We ran rVV10 on a free-standing 2D crystal of cadmium bromide in R-3m, #166 (2 layers) (remark: doubtful) and found that its harmonic average of the effective mass of holes over crystal directions is 0.933 mₑ.

When BaSr2PbO5 in P-42m, #111 is calculated with r²SCAN, the volume per atom is 20 Å³ per atom.

When D019 Ti3Sn in P63/mmc, #194 is calculated with LDA, the mean density of states in a window of roughly ±0.4 eV centred on EF is 1.192 states/eV per atom.

When Ge2Si in C2, #5 is calculated with WC (remark: doubtful: it includes the strain energy of another functional's geometry), the formation enthalpy is 0.1 eV atom⁻¹.

We ran r²SCAN on a neutral Sr-on-Ba antisite in Ba2SrZn in P4/mmm (32-atom cell) and found that its mean outward NN displacement Δr around the defect is -0.032 angstrom and its largest host-atom relaxation distance is 0.053 angstrom.

When AuAg3 in Cmcm, #63 is calculated with PET-OMat-S (machine-learned potential), the volume per atom is 18 Å³ per atom.

When Al substituting for Ga (Al_Ga) (site 4 of 4) in Ga2PAs in Pmc21, #26 (6.25% Al) is calculated with HSE06, the calculated width of the largest electronic gap close to EF is 1.954 eV and the calculated highest occupied to lowest unoccupied eigenvalue gap is 1.954 eV. Experimentally, undoped Ga2PAs (alloy, F-43m) has a band gap of 2.0 eV (300 K).

We ran r2SCAN+rVV10 on O substituting for F in CaNiF6 in R-3 (1 in 24) and found that its substitutional energy is 3.0 eV.